First-principles data

HSE06 run on Sr3Ga3N5 in P-1 finished: computed largest spacing between adjacent energy levels near the Fermi level = 2.583 eV, computed ε(lowest unoccupied) − ε(highest occupied) = 2.583 eV
WC run on Nb13Pd3 in Amm2, Hf substituting for Nb (site 5 of 7), 1 in 26 (remark: doubtful: it includes the strain energy of another functional's geometry) finished: energy of substitution = -0.08 eV
HSEsol run on monoclinic Ti₆C₂NO₃ in C2/m, neutral v_O defect (site 2 of 2), supercell of 36 atoms finished: electronic DOS in a window of about ±0.4 eV centered on the Fermi energy = 0.335 states/eV per atom
HSE06 run on tetragonal HfCoSi (100) surface in I4/mmm, 9.2 Å thick film finished: electron work function = 4.13 eV
SevenNet-l3i5 (machine-learned potential) run on HCuOF in P21/c, neutral F vacancy, 32-atom cell, from the pure elements finished: E_f = 2.75 eV
BEEF-vdW run on rhombohedral Mg₂HfCu₉ in R-3m, Pt_Cu defect (site 1 of 3), substituted fraction x = 1/36 finished: electronic DOS in a window of about ±0.4 eV centered on the Fermi energy = 0.486 states/eV per atom
HSE06 run on tetragonal WCoPt₂ (100) surface in I4/mmm, 7.5 Å thick film finished: electronic DOS in a window of about ±0.2 eV centered on the Fermi energy = 0.359 states/eV per atom, spin polarisation near the Fermi level = -21.08 %, max. atomic spin moment m_s = 2.106 μB
r2SCAN run on rhombohedral ThFeH₆ in R-3m, Y_Th defect, substituted fraction x = 1/4 finished: computed largest spacing between adjacent energy levels near the Fermi level = 1.246 eV, computed ε(lowest unoccupied) − ε(highest occupied) = 0.000 eV
LDA run on WMoGe2Si2 in Amm2 finished: electronic DOS in a window of about ±0.2 eV centered on the Fermi energy = 0.139 states/eV per atom
HSE06 run on monoclinic K₅AuCl₄ (010) surface in C2/m, 8.9 Å thick film finished: average nearest-neighbor distance = 3.087 Å, film thickness measured between the outermost atomic centers = 7.372 Å, minimum nearest-neighbour distance = 3.033 Å
r2SCAN run on TiSnPt2Se8 in C2/m, neutral Pt-on-Se antisite (site 3 of 4), 24-atom cell finished: electronic DOS in a window of about ±0.4 eV centered on the Fermi energy = 0.291 states/eV per atom
r2SCAN+D3(BJ) run on cubic SrSnF₆ (001) surface in Fm-3m, 13.1 Å thick film finished: E_vac − E_VBM = 9.38 eV
PBEsol run on Pd7InGe2 in I4/mmm, (100) surface, 6.0 Å film finished: surface energy γ = 1.46 J/m2
HISS run on HfZrSSe3 in Cm, sheet, 1 layer finished: computed bandgap = 1.67 eV
HSE12s run on rhombohedral La₂Ru₃Fe in R-3m finished: electronic DOS in a window of about ±0.4 eV centered on the Fermi energy = 0.549 states/eV per atom, spin polarisation near the Fermi level = -25.23 %, max. atomic spin moment m_s = 3.550 μB
HSE06 run on rhombohedral bismuth ferrite in R3c finished: computed largest spacing between adjacent energy levels near the Fermi level = 3.334 eV, computed ε(lowest unoccupied) − ε(highest occupied) = 3.334 eV, max. atomic spin moment m_s = 4.120 μB; vs observed: ordered moment 3.9 μB (for Fe, give or take 0.2, including the spin that spreads onto neighbouring oxygen, at 5 K, by inelastic neutron scattering, on a single crystal)
HLE16 run on CaSn₂Te₃, thin film exposing the (001) face, t_film ≈ 13 Å, surface ∥ parent {110}_cubic, outermost Te → S finished: EA = 4.73 eV
r2SCAN run on RhCuSe4 in P2/m, (100) surface, 14.4 Å film finished: electronic DOS in a window of about ±0.2 eV centered on the Fermi energy = 0.548 states/eV per atom
WC run on hexagonal NbNi₇ in P-6m2, neutral Nb_Ni defect (site 3 of 3), supercell of 24 atoms (remark: doubtful: the average over energy may be far from the value at the Fermi level itself, and can even change the other way) finished: electronic DOS in a window of about ±0.4 eV centered on the Fermi energy = 1.077 states/eV per atom
PBEsol run on orthorhombic TiMo₆ (010) surface in Fmmm, 11.1 Å thick film finished: electronic DOS in a window of about ±0.2 eV centered on the Fermi energy = 0.866 states/eV per atom
HISS run on Au2AgAl in P4/mmm, (110) surface, 8.7 Å film (remark: doubtful) finished: electronic DOS in a window of about ±0.2 eV centered on the Fermi energy = 0.276 states/eV per atom
HSE06 run on trigonal Y₃Sc₃IrTe₂ in P31m, neutral Irᵢ defect, 27-atom cell, chemical potentials of the pure elements (remark: doubtful: it includes the strain energy of another functional's geometry) finished: E_f = -0.29 eV
HSE06 run on Sc2TiZnN in P4/mmm, neutral H interstitial, 30-atom cell, from the pure elements (remark: doubtful: it includes the strain energy of another functional's geometry) finished: E_f = -0.32 eV
HSE06 run on orthorhombic La₅Ru₂Au in Fmmm finished: electronic DOS in a window of about ±0.4 eV centered on the Fermi energy = 0.739 states/eV per atom